Computed values

DFT (PBEsol) predicts that SrZrN2 (R-3m) has a volume of 14.3 Å³/atom.

r2SCAN+SOC predicts that ZrPtNiGa (P-6m2) has a volume of 15.9 Å³/atom.

r2SCAN+D3(BJ) predicts that Pt2VS6 (No. 12) has a volume of 19.3 Å³/atom.

r2SCAN+D3(BJ)-ATM gives Hf3NbN3 (R3m) a volume of 12.9 Å³/atom.

PET-OMat-S (machine-learned potential) predicts that AlAu2Ce (No. 225) has a volume of 21.1 Å³/atom.

HISS predicts that IrN2 (No. 14) (ε_biax = -2.4% in the (010) plane) has a volume of 8.5 Å³/atom.

DFT (r2SCAN) gives ordered In0.75Ga0.25P0.5As0.5 (No. 156) a volume of 25.7 Å³/atom.

DFT (r2SCAN) predicts that Ga2MgTe2Se2 (No. 5) has a volume of 29.1 Å³/atom.

r2SCANh gives ScCd3AlO6 (R3m) (at 8 GPa) a volume of 12.6 Å³/atom.

DFT (r2SCAN) predicts that ZrTlLiF6 (No. 149) (ε_biax = +1.5% in the (0001) plane) has a volume of 17.3 Å³/atom.

rVV10 gives Zn3InAlS6 (R3m) a volume of 21.1 Å³/atom.

MACE-MPA-0 (machine-learned potential) predicts that ordered CdSi1.5Ge0.5O5 (No. 2) has a volume of 10.8 Å³/atom.

rVV10 predicts that SnNi4Y (No. 65) has a volume of 15.7 Å³/atom.

rev-vdW-DF2 gives SiP (No. 160) (pressurized to 1 GPa) a volume of 19.9 Å³/atom. When SiP (Cmc21) at ambient pressure is measured, the volume is 20.64 Å³/atom (293 K, diffraction).

r2SCAN+D3(BJ) predicts that Zr2HfS2Se4 (No. 156) (pressurized to 1.5 GPa) has a volume of 23.5 Å³/atom.

DFT (r2SCAN) predicts that ordered Mg0.4Hg0.6Te (No. 119) has a volume of 34.8 Å³/atom.